Computed values

At the GGA-PBEsol level, B2 MgAg (Pm-3m) shows a density of states within about 0.2 eV of the Fermi level of 0.274 states/eV per atom, a mean Fermi velocity of 13.28 10⁵ m/s, a shear modulus (Hill average) of 30.53 GPa, a Young's modulus (Hill average) of 80.47 GPa, an elastic constant C11 of 89.41 GPa and an elastic constant C12 of 65.78 GPa. Experiment gives it a C11 of 83.8 GPa (single crystal, 300 K, ultrasonic pulse-echo) and a C12 of 56.4 GPa (at 300 K, by ultrasonic pulse-echo, on a single crystal).
According to GGA-PBEsol, BiS<sub>3</sub> (R3m) has a density of states within about 0.2 eV of the Fermi level of 0.534 states/eV per atom and a mean Fermi velocity of 3.993 10⁵ m/s.
At the GGA-PBE level, KNaSn<sub>7</sub> (P3m1) (lattice fixed to that of KNaPb<sub>7</sub>) shows a density of states within about 0.2 eV of the Fermi level of 0.559 states/eV per atom.
At the r2SCAN+D3(BJ) level, 2H-NbSe<sub>2</sub> shows a density of states within about 0.2 eV of the Fermi level of 0.927 states/eV per atom, a shear modulus (Hill average) of 22.85 GPa, a Young's modulus (Hill average) of 58.84 GPa, an elastic constant C11 of 151.2 GPa, an elastic constant C12 of 52.57 GPa and an elastic constant C13 of 9.91 GPa. As measured, NbSe2 (P63/mmc) has a C11 of 106 GPa, a C12 of 14 GPa and a C13 of 31 GPa.
According to LDA, CaAl2Ge2 (P-3m1) has a density of states within about 0.2 eV of the Fermi level of 0.118 states/eV per atom.
At the PBE+D3(BJ) level, Si<sub>5</sub>C<sub>3</sub> (R3m) shows a density of states within about 0.2 eV of the Fermi level of 0.289 states/eV per atom.
At the vdW-DF2 level, Hg<sub>2</sub>SSe (P4/mmm) shows a density of states within about 0.2 eV of the Fermi level of 0.398 states/eV per atom and a mean Fermi velocity of 5.197 10⁵ m/s.
At the GGA-PBEsol level, MnP-type NiSi (Pnma) (at 2 GPa) shows a density of states within about 0.2 eV of the Fermi level of 0.236 states/eV per atom.
According to GGA-PBE, NaBiTe2 (P4/mmm) (remark: doubtful) has a density of states within about 0.2 eV of the Fermi level of 0.261 states/eV per atom.
According to LDA (VWN), WSbF (P-6m2) (remark: doubtful) has a density of states within about 0.2 eV of the Fermi level of 1.077 states/eV per atom.
According to GGA-PBE, PdCrO<sub>2</sub> (R-3m) (remark: not the ground state; doubtful) has a density of states within about 0.2 eV of the Fermi level of 0.327 states/eV per atom and a spin polarisation near the Fermi level of 20.54 %.
According to r²SCAN, ThAu2 (P6/mmm) (at 6 GPa) has a density of states within about 0.2 eV of the Fermi level of 0.541 states/eV per atom and a mean Fermi velocity of 5.391 10⁵ m/s.
At the LDA level, IrPtGe<sub>2</sub> (Pmn2<sub>1</sub>) shows a density of states within about 0.2 eV of the Fermi level of 0.155 states/eV per atom.
According to LDA, Zr<sub>5</sub>C<sub>3</sub>Si<sub>2</sub> (R-3m) (at 12 GPa) (remark: doubtful: the average over energy may be far from the value at the Fermi level itself, and can even change the other way) has a density of states within about 0.2 eV of the Fermi level of 0.276 states/eV per atom.
At the GGA-PBE level, MnAs (Pnma) shows a density of states within about 0.2 eV of the Fermi level of 0.548 states/eV per atom, a spin polarisation near the Fermi level of -40.73 % and a largest spin moment on one atom of 1.696 μB. Measurements on MnAs (NiAs type, P63/mmc) find an ordered moment of 3.4 μB (for Mn).
At the optB86b-vdW level, AlBP<sub>2</sub> (P-3m1) shows a density of states within about 0.2 eV of the Fermi level of 0.294 states/eV per atom.
According to GGA-PBE, SnPb (Fm-3m) (lattice fixed to that of SnSb) has a density of states within about 0.2 eV of the Fermi level of 0.575 states/eV per atom, a shear modulus (Hill average) of 10.85 GPa, a Young's modulus (Hill average) of 30.45 GPa, an elastic constant C11 of 118.7 GPa, an elastic constant C12 of 19.76 GPa and an elastic constant C44 of 0.84 GPa.
According to GGA-PBEsol, δ′-Ti<sub>2</sub>N has a density of states within about 0.2 eV of the Fermi level of 0.416 states/eV per atom.
According to GGA-PBE, YHF (F-43m) has a density of states within about 0.2 eV of the Fermi level of 0.426 states/eV per atom, a mean Fermi velocity of 4.275 10⁵ m/s, a shear modulus (Hill average) of 35.88 GPa, a Young's modulus (Hill average) of 94.88 GPa, an elastic constant C11 of 123.2 GPa and an elastic constant C12 of 71.81 GPa.
At the LAK level, α-MgPd<sub>3</sub> shows a density of states within about 0.2 eV of the Fermi level of 0.795 states/eV per atom.
According to PBE+D4, AgGaSSe (P3m1) (lattice fixed to that of InGaSSe) has a density of states within about 0.2 eV of the Fermi level of 0.713 states/eV per atom.
According to GGA-PBEsol, MoO6Pb2Ti (Fm-3m) has a density of states within about 0.2 eV of the Fermi level of 0.395 states/eV per atom.
According to GGA-PBEsol, Na<sub>3</sub>N (P6/mmm) (remark: doubtful) has a density of states within about 0.2 eV of the Fermi level of 0.102 states/eV per atom.
According to GGA-PBEsol, Se (C2/m) (remark: doubtful: the k-mesh, or the interpolation on it, may be too coarse) has a density of states within about 0.2 eV of the Fermi level of 0.157 states/eV per atom.
According to GGA-PBE, Ni<sub>3</sub>Ag<sub>3</sub>In<sub>2</sub> (Pm) has a density of states within about 0.2 eV of the Fermi level of 0.561 states/eV per atom.
According to GGA-PBE, MoTaW<sub>2</sub> (P4/mmm) (lattice fixed to that of TiTaW<sub>2</sub>) has a density of states within about 0.2 eV of the Fermi level of 0.378 states/eV per atom and a mean Fermi velocity of 7.848 10⁵ m/s.
At the r2SCAN+rVV10 level, PbGe (F-43m) shows a density of states within about 0.2 eV of the Fermi level of 0.139 states/eV per atom.
At the LDA level, HfTiC2 (R-3m) shows a density of states within about 0.2 eV of the Fermi level of 0.155 states/eV per atom and a mean Fermi velocity of 5.598 10⁵ m/s.
At the MS2 level, Zn<sub>2</sub>SeTe (R-3m) shows a density of states within about 0.2 eV of the Fermi level of 0.279 states/eV per atom and a mean Fermi velocity of 6.677 10⁵ m/s.
According to optB86b-vdW, Nb<sub>2</sub>CS (P6<sub>3</sub>/mmc) (lattice fixed to that of Zr<sub>2</sub>CS) has a density of states within about 0.2 eV of the Fermi level of 0.482 states/eV per atom.
According to GGA-PBE, TiNbGe<sub>2</sub>Si<sub>2</sub> (C2) has a density of states within about 0.2 eV of the Fermi level of 0.296 states/eV per atom.
At the LDA level, TiTaSi<sub>4</sub> (F222) shows a density of states within about 0.2 eV of the Fermi level of 0.263 states/eV per atom.